First-principles data

With DFT (PBEsol), we obtain for Al2 As1 Ga1 P2 in I-4m2, #119 (uniaxially strained by +4.5% along [110]) (remark: without LO-TO splitting) a highest phonon wavenumber at q = 0 (without LO–TO splitting) of 424 cm^-1.
Calculations on Hg1 P1 Sb1 in Cm, #8 (uniaxially strained by -0.8% along [010]) with DFT-LDA yield a density of electronic states g(E) within roughly 0.2 eV on either side of the Fermi level of 0.128 states/eV per atom.
Calculations on Ag1 Al2 Cu1 O4 in P-6m2, #187 (-3.6% (0001) biaxial strain, out-of-plane dimension fixed) with DFT (PBEsol) yield a calculated band gap of 1.32 eV.
Calculations on Hg5 S1 Se1 Te3 in Cm, #8 with hybrid DFT (HSE06) yield a calculated band gap of 0.00 eV.
Calculations on NiCo3GeSi3 in R3 with DFT (r2SCAN) yield an E_form of -0.36 eV atom⁻¹.
With DFT (r2SCAN), we obtain for Al1 Li1 Te2 in P-3m1, #164 a calculated E_g^dir of 1.666 eV.
With vdW-DF3-opt2, we obtain for Ca2 Mg1 Se3 in P-3m1, #164 (fixed Ca2MgS3 cell) a calculated E_g^dir of 2.855 eV.
Calculations on B4 Nb1 V4 in I4/m, #87 (fixed V4NbC4 cell) with DFT (PBEsol) yield a density of electronic states g(E) within roughly 0.2 eV on either side of the Fermi level of 0.480 states/eV per atom.
With DFT (r2SCAN), we obtain for Al2 Cu3 Mo1 in P4/mmm, #123 (remark: without LO-TO splitting) a highest phonon wavenumber at q = 0 (without LO–TO splitting) of 306 cm^-1.
Calculations on Cr1 W2 in C2/m, #12 (fixed VW2 cell) with PET-OMat-S (machine-learned potential) yield a softest optical mode frequency at q = 0 (negative if unstable) of 117.5 cm^-1.
With DFT (PBEsol), we obtain for Li1 Na2 Rb1 Se2 in P4mm, #99 an E_form of -0.96 eV atom⁻¹.
With DFT-LDA, we obtain for Mn3 Pb1 in Pm-3m, #221 (remark: not the ground state) a magnetic moment of 2.52 μB per atom.
With DFT (PBEsol), we obtain for NaFeO3 in R-3c (on the lattice of NaRuO3) (remark: without LO-TO splitting) a highest phonon wavenumber at q = 0 (without LO–TO splitting) of 533 cm^-1.
Calculations on Ag1 Ca2 Si1 in Fm-3m, #225 with PET-OMAD-S (machine-learned potential) yield a B_0 of 47 GPa.
Calculations on Au1 Ga1 S2 in R-3m, #166 with PET-OMAD-S (machine-learned potential) yield an E_form of -0.41 eV atom⁻¹.
Calculations on Ba1 F1 Li1 S1 in P4/nmm, #129 with PET-MAD-S 1.6 (machine-learned potential) yield a VRH shear modulus G of 28.65 GPa, a Hill Young's modulus E_H of 71.53 GPa, a second-order elastic constant C11 of 100.2 GPa, a second-order elastic constant C12 of 18.88 GPa, a second-order elastic constant C13 of 33.00 GPa and a second-order elastic constant C33 of 61.85 GPa.
With rVV10, we obtain for Ga1 Sb3 Se4 Te2 in R3m, #160 an E_form of -0.19 eV atom⁻¹.
With PET-OMat-S (machine-learned potential), we obtain for Cd1 Mg1 Zr1 in P4/nmm, #129 a second-order elastic constant C44 of 49.11 GPa, a polycrystalline Poisson's ratio ν (Hill average) of 0.304, an aggregate compressional wave velocity V_P of 4.033 km s⁻¹, a polycrystalline shear wave velocity of 2.140 km s⁻¹ and an elastic Debye temperature θ_D of 253.9 K.
With DFT (r2SCAN), we obtain for Ba2 Ga1 Pd1 in R3m, #160 a density of electronic states g(E) within roughly 0.2 eV on either side of the Fermi level of 1.091 states/eV per atom and an avg. Fermi velocity v_F of 2.756 10⁵ m/s.
With hybrid DFT (HSE06), we obtain for rutile VO2 (+1.5% equibiaxial strain in (110)) a largest single-site spin moment (m_max) of 0.903 μ_B, an energy difference ΔE with respect to the unstrained lattice of 8.994 meV atom⁻¹ and a ⟨σ_∥⟩ (tension positive) of 9.570 GPa.
With Stillinger-Weber (force field), we obtain for Cd2 Hg1 S3 Se1 Zn1 in Pm, #6 a VRH shear modulus G of 33.66 GPa, a Hill Young's modulus E_H of 86.42 GPa, a max. Γ phonon freq. (computed cell) of 414.4 cm^-1, a ΔH_mix relative to Cd3HgS3Se (Amm2) and Zn3HgS3Se (Amm2) of 13.41 meV atom⁻¹, a polycrystalline Poisson's ratio ν (Hill average) of 0.284 and an aggregate compressional wave velocity V_P of 4.426 km s⁻¹.
With evGW0@r2SCAN, we obtain for Ca1 Pb1 Sn2 Te4 in P2/m, #10 a calculated band gap of 0.76 eV.
With PBEsol+DMFT, we obtain for Mn2AlB2 MAB phase (under uniaxial strain of +2% in the [100] direction, other dimensions fixed) a calculated band gap of 0.00 eV. Experimentally, unstrained Mn2AlB2 (Cmmm) has a band gap of 0 eV (metallic, no gap).
With DFT (r2SCAN), we obtain for Mg2 O8 P2 Sr1 in P-3, #147 an E_form of -2.99 eV atom⁻¹.
With HSEsol, we obtain for HfCo3Zn2 in P4/mmm (remark: doubtful: the cell isn't fully relaxed) a calculated band gap of 0.00 eV.
Calculations on MgSnTe2 in R-3m (at 2 GPa) with OFR2 yield a density of electronic states g(E) within roughly 0.2 eV on either side of the Fermi level of 0.024 states/eV per atom.
With optB88-vdW, we obtain for Ti3CuAl2 in Pm a density of electronic states g(E) within roughly 0.2 eV on either side of the Fermi level of 0.710 states/eV per atom.
Calculations on Al1 In1 Sc1 in F-43m, #216 with SevenNet-l3i5 (machine-learned potential) (remark: without LO-TO splitting) yield a highest phonon wavenumber at q = 0 (without LO–TO splitting) of 299 cm^-1.
Calculations on Cd2 Mn2 S1 Se3 in R3m, #160 with DFT (PBEsol) (remark: not the ground state) yield an atomic volume of 19.8 Å³/atom.
With DFT (PBEsol), we obtain for HfTiNbAu in P4mm (remark: without LO-TO splitting) a highest phonon wavenumber at q = 0 (without LO–TO splitting) of 247 cm^-1.
With DFT (r2SCAN), we obtain for Cd1 K2 S4 Sn1 in C2, #5 (uniaxially strained by +1.6% along [010]) an atomic volume of 28.8 Å³/atom.
Calculations on Cd1 Cl3 F1 Rb2 in Immm, #71 with SevenNet-l3i5 (machine-learned potential) yield an atomic volume of 29.1 Å³/atom.